- FeTlKRbO$_{4}$ (I$\bar{4}$, #82): DFT-r2SCAN (remark: not the ground state) cell volume per atom 18.1 Å³ per atom
- ZnIr$_{3}$ (P$\bar{6}$m2, #187): DFT-PBEsol compression modulus 304 GPa
- Ga$_{2}$MgS$_{2}$Te$_{2}$ (P1, #1): MACE-MPA-0 (machine-learned potential) cell volume per atom 28.2 Å³ per atom
- Cu$_{4}$Ni$_{5}$Co (P4/mmm, #123): EAM (force field) isotropic shear modulus μ (Hill approximation) 74.44 GPa, Young's modulus E in the Hill approximation 191.8 GPa, elastic constant C$_{11}$ 276.8 GPa, elastic constant C$_{12}$ 57.76 GPa, elastic constant C$_{13}$ 122.2 GPa, elastic constant C$_{33}$ 203.3 GPa
- ordered Ba$_{0.5}$Ca$_{0.5}$Mg$_{2}$Bi$_{2}$ (Cmmm, #65): revTPSS (remark: doubtful: it includes the strain energy of another functional's geometry) alloy formation enthalpy from the I4/mmm parent compounds BaMg$_{2}$Bi$_{2}$ and CaMg$_{2}$Bi$_{2}$ 3.876 meV/atom
- Sn$_{6}$Nb$_{6}$Ca (P6/mmm, #191), Cd atom occupying a Sn lattice site (CdSn) (site 1 of 3), 1-in-12 replacement: PET-OMat-S (machine-learned potential) energy of substitution 1.06 eV
- Cu$_{8}$Si (I4/mmm, #139), (100) slab, 15.0 Å thick film: DFT-r2SCAN density of electronic states g(E) within roughly 0.2 eV on either side of the Fermi level 0.289 states/eV per atom
- chromium gallium carbide MAX phase, Pb atom occupying a Ga lattice site (PbGa), 12.5% Pb doping: DFT-PBEsol cell length a 2.870 Å, unit-cell parameter c 12.41 Å, doped-site bond distance d$_{avg}$, averaged over the 12 nearest neighbours 2.798 Å, ΔV$_{atom}$/V$_{atom}$ 3.052 %
- W$_{2}$Hf$_{2}$C$_{3}$ (P$\bar{1}$, #2): DFT-PBEsol density of electronic states g(E) within roughly 0.4 eV on either side of the Fermi level 0.368 states/eV per atom
- Ni2In3 (P-3m1): DFT-PBEsol cell volume per atom 17.3 Å³ per atom; vs measured: volume 17.65 Å³/atom (diffraction)
- GaZnSc$_{2}$ (Fm$\bar{3}$m, #225), (110) slab, 11.7 Å thick film: DFT-PBEsol electron work function 3.97 eV
- ordered MoSe$_{1.75}$S$_{0.25}$ (R3m, #160): HSEsol calculated min. direct gap 1.859 eV
- TiW$_{2}$Si$_{2}$C$_{5}$ (R3m, #160), N atom occupying a C lattice site (NC) (site 3 of 5), 1-in-20 replacement: DFT-HSE06 density of electronic states g(E) within roughly 0.4 eV on either side of the Fermi level 0.307 states/eV per atom
- ordered MoSe$_{1.5}$Te$_{0.5}$ (P$\bar{6}$m2, #187), Cl atom occupying a Te lattice site (ClTe), 1-in-6 replacement: r2SCAN+rVV10 (remark: doubtful) M$_{tot}$ per cell 0.250 μB, maximum local spin moment 0.058 μB
- Ta$_{2}$ZrMgO$_{8}$ (P2, #3), neutral O-site vacancy (VO) (site 1 of 4), 24-atom supercell, elemental reference states: r2SCAN+D3(BJ) defect formation energy 7.13 eV
- ordered In$_{0.6}$Ga$_{0.4}$P$_{0.4}$As$_{0.6}$ (Cm, #8), (010) slab, 8.2 Å thick film: DFT-PBEsol surface energy σ 0.61 J/m2